formula; space group; system; experimental value; method; remark; result
monoclinic Au3CuSn2Sb2; P2/m; periodic 1/1 multilayer; -; PET-OMAD-S (machine-learned potential); -; mean atomic volume 21.8 A^3/atom
trigonal Pt4S3Se4Te; P3m1; -; -; DFT (r2SCAN); doubtful: it includes the strain energy of another functional's geometry; ΔHf 0.06 eV per atom
tetragonal Ti2TaNbRu4; P4/mmm; -; -; MACE-MPA-0 (machine-learned potential); -; ΔHf -0.52 eV per atom
orthorhombic MnFe3Pt2Ni2; Amm2; -; -; LAK; doubtful: it includes the strain energy of another functional's geometry; ΔHf -0.23 eV per atom
InZnSiN3; Cc; -; -; PET-OMat-S+D3(BJ) (machine-learned potential); -; ΔHf -0.61 eV per atom
monoclinic Zr2TaNbN4; P21/m; periodic 2/2 multilayer; -; DFT (r2SCAN); -; "mean nearest-neighbour (NN) distance of tantalum for a coordination number of 6 2.214 Å; mean nearest-neighbour (NN) distance of niobium for a coordination number of 6 2.236 Å"
tetragonal ordered AlSb0.5As0.5; P-4m2; periodic 3/3 multilayer; -; DFT-LDA; -; mean atomic volume 25.2 A^3/atom
orthorhombic WCrN2; Pmma; -; -; DFT (PBEsol); doubtful; DOS near EF (about ±0.4 eV) 0.619 states/eV per atom
WSSe; -; sheet, two layers, turned 180°, Se over S; -; PBE+D3(BJ); doubtful; E_vac − E_CBM 4.68 eV
monoclinic RuNiGeSi; Pm; -; -; DFT-LDA; -; DOS near EF (about ±0.4 eV) 0.363 states/eV per atom
SnSe2; -; sheet; -; HSE06@PBE; -; ionization potential 6.46 eV
rhombohedral LiTaS3; R3c; -; -; DFT (PBEsol); -; hole conductivity effective mass (directional harmonic mean) 0.554 m₀
fcc Ca; Fm-3m; -; band gap = 0 eV (fcc, a metal, no gap); revPBE+D3(BJ); -; theoretical band-gap energy 0.00 eV
Hf2GeSiO8; I-4; -; -; DFT (PBEsol); doubtful; hole conductivity effective mass (directional harmonic mean) 1.401 m₀
half-Heusler MgCuSn; -; -; volume = 20.09 Å³/atom (diffraction); DFT (r2SCAN); -; mean atomic volume 19.6 A^3/atom
CdHgSe2; P3m1; 2 + 2 superlattice; -; DFT (PBEsol); -; mean atomic volume 28.6 A^3/atom
tetragonal SrTiO3; P4mm; -; SrTiO3 (Pm-3m): electron mass = 1.8 mₑ (roughly, a density-of-states mass, at light doping, below 9 K, from the electronic specific heat, on Nb-doped single crystals); mBJ; -; effective mass of electrons 0.83 m₀
tetragonal ordered MgTe0.5Se0.5; P4/mmm; periodic 1/1 multilayer; -; SevenNet-l3i5 (machine-learned potential); -; B0 54 GPa
orthorhombic TaNbAsP; Pmm2; periodic 2/2 multilayer; -; SevenNet-0 (machine-learned potential); -; mean atomic volume 17.0 A^3/atom
trigonal LiMg; P-3m1; periodic 2/2 multilayer; -; DFT-LDA; -; DOS near EF (about ±0.4 eV) 0.466 states/eV per atom
triclinic Nb2Mo2W2IrPt; P1; periodic 4/4 multilayer; -; DFT (r2SCAN); -; mean nearest-neighbour (NN) distance of tungsten for a coordination number of 14 2.930 Å
Ga3AlN2SbP; Pm; 2 + 2 superlattice; -; MACE-MPA-0 (machine-learned potential); -; mean atomic volume 17.9 A^3/atom
AsSbSe2Te; -; atomically thin sheet, bilayer, 180° twist, Se on top of Te; -; PET-MAD-S 1.6+D3(BJ) (machine-learned potential); -; adhesion energy between the two layers 0.359 J/m2
monoclinic Cd2ZnHgS2Se2; Pm; periodic 1/1 multilayer; -; PET-OMat-S (machine-learned potential); -; "shear modulus (VRH average) 18.03 GPa; VRH Young's modulus 48.14 GPa; polycrystalline Poisson's ratio ν (Hill average) 0.335; isotropic aggregate VP 3.616 km s⁻¹; polycrystalline transverse sound velocity 1.800 km s⁻¹; Debye temperature derived from elastic moduli 201.4 K"